Simulation summary

Al<sub>5</sub>Rh<sub>6</sub>Hf(010) surface (Cmmm, No. 65), d<sub>slab</sub> = 6.3 Å; r2SCAN+SOC (remark: doubtful: it includes the strain energy of another functional's geometry); surface energy: 2.0 J/m2
Pt<sub>3</sub>Nb (I4/mmm, No. 139); vdW-DF3-opt2 (remark: doubtful: it includes the strain energy of another functional's geometry); formation energy: -0.7 eV/atom
PdNb(110) surface (P4/mmm, No. 123), d<sub>slab</sub> = 11.8 Å; BLYP (remark: doubtful: it includes the strain energy of another functional's geometry); surface energy: 1.5 J/m2
Tl<sub>2</sub>SiSe<sub>3</sub> (P-1, No. 2), neutral Se<sub>Tl</sub> (8-fold site), relative to the pure elements, supercell of 36 atoms; mBEEF (remark: doubtful: it includes the strain energy of another functional's geometry); formation energy: 2.0 eV
VTi<sub>2</sub>O<sub>6</sub> (Pnnm, No. 58); CHGNet 0.3.0 (machine-learned potential); volume: 11 Å³/atom
YKO<sub>2</sub> (P6<sub>3</sub>/mmc, No. 194), neutral H<sub>i</sub>, periodic cell with 32 atoms; DFT-PBEsol (remark: doubtful); net spin moment of the cell: 0.333 μB; largest spin moment on one atom: 0.010 μB
CdO (Fm-3m, No. 225); DFT (r2SCAN); volume: 13 Å³/atom [experiment: volume = 12.94 Å³/atom (diffraction)]
Zr2MoRh (Fm-3m), (110) surface, 4.6 Å film; rev-vdW-DF2 (remark: doubtful: the average over energy may be far from the value at the Fermi level itself, and can even change the other way); density of states within about 0.2 eV of the Fermi level: 1.036 states/eV per atom
Al<sub>4</sub>Pd<sub>5</sub>Ta(101) surface (P4/mmm, No. 123), d<sub>slab</sub> = 11.6 Å; DFT (r2SCAN); work function: 4.3 eV
Ru<sub>2</sub>Ti<sub>3</sub>(101) surface (P4/mmm, No. 123), d<sub>slab</sub> = 6.0 Å; hybrid DFT (HSE06); density of states within about 0.2 eV of the Fermi level: 0.532 states/eV per atom
Cu<sub>3</sub>YO<sub>4</sub> (Pm-3n, No. 223), P<sub>O</sub>, 1 of 16 replaced; hybrid DFT (HSE06); substitution energy: 3.5 eV
ordered Cs<sub>0.5</sub>Rb<sub>0.5</sub>KPtTe<sub>2</sub> (C2, No. 5); DFT-PBEsol (remark: doubtful); hole mass (harmonic mean over directions): 0.900 m_e
Ni<sub>3</sub>CuBa<sub>2</sub>P<sub>8</sub> (P-4m2, No. 115); DFT-PBEsol; formation energy: -0.7 eV/atom
Sr2Mg6Zn3 (P-62m), (10-10) surface, 14.7 Å film; WC; work function: 2.3 eV
PtTi<sub>2</sub> (I4/mmm, No. 139); DFT-PBEsol; elastic Debye temperature: 368.6 K
NbZrSe<sub>4</sub> (P2/m, No. 10); rVV10; volume: 24 Å³/atom
Ru5Sn7 (I4mm); DFT (r2SCAN); density of states within about 0.4 eV of the Fermi level: 0.665 states/eV per atom
MoTaS<sub>3</sub>Te (P2/m, No. 10), W<sub>Mo</sub>, 1 of 4 replaced; vdW-DF; density of states within about 0.4 eV of the Fermi level: 0.485 states/eV per atom
As2Se3 (C2/m), C substituting for As (3-fold site), 1 in 12; r2SCAN+rVV10; lattice constant a: 13.58 Å; lattice constant b: 3.753 Å; lattice constant c: 9.621 Å; mean distance from the doped site to its 3 nearest neighbours: 1.867 Å; change in volume per atom: 1.156 %
Pt3AuSb8 (R-3); DFT (r2SCAN); density of states within about 0.4 eV of the Fermi level: 0.288 states/eV per atom
TaMo3C2N2 (P-6m2), (11-20) surface, 7.2 Å film; optB88-vdW; work function: 4.3 eV
CrV<sub>2</sub>B<sub>6</sub>(10-10) surface (P6/mmm, No. 191), d<sub>slab</sub> = 17.8 Å; DFT (r2SCAN) (remark: doubtful: it includes the strain energy of another functional's geometry); surface energy: 3.2 J/m2
MgSc2Br6 (C2/m), sheet, 2 layers; optB88-vdW; work function: 4.1 eV
TaSe<sub>2</sub> (Cmce, No. 64); HSEsol+SOC; calculated band gap: 0.0 eV [experiment: TaSe2 (P63/mmc): band gap = 0 eV (a metal, no gap)]
Ga<sub>6</sub>Cu<sub>4</sub>La (P-6m2, No. 187), Pb<sub>Ga</sub> (12-fold site), 1 of 18 replaced; DFT-PBEsol; substitution energy: 1.3 eV
ordered PtS<sub>1.5</sub>Se<sub>0.5</sub>, Te<sub>S</sub> (site 1 of 3) in a sheet, doped with 16.7% tellurium; hybrid DFT (HSE06) (remark: doubtful); electron affinity: 4.0 eV
Sn<sub>12</sub>SrNa<sub>10</sub> (I-43m, No. 217), Pb<sub>Sn</sub>, 1 of 24 replaced; DFT-PBEsol; substitution energy: 0.2 eV
orthorhombic NbK7As4 (Pmn2_1, No. 31), K-site Rb (3-fold site), 1 in every 14 substituted; hybrid DFT (HSE06); substitution energy: 0.1 eV
La2ZnCrO6 (R-3), neutral La vacancy, 40-atom cell; r2SCAN+rVV10; net spin moment of the cell: 5 μB; largest spin moment on one atom: 1.566 μB
Al<sub>3</sub>Pd<sub>2</sub>Nb(101) surface (P4/mmm, No. 123), d<sub>slab</sub> = 11.3 Å; DFT (LDA); calculated band gap: 0.0 eV
CoPSe (P213), (001) surface, 8.3 Å film; hybrid DFT (HSE06); calculated band gap: 1.0 eV
ordered Mg<sub>0.25</sub>Hg<sub>0.25</sub>Zn<sub>0.5</sub>S (I-42m, No. 121), Sb<sub>S</sub>, 1 of 16 replaced; hybrid DFT (HSE06) (remark: doubtful); net spin moment of the cell: 0.000 μB; largest spin moment on one atom: 0.001 μB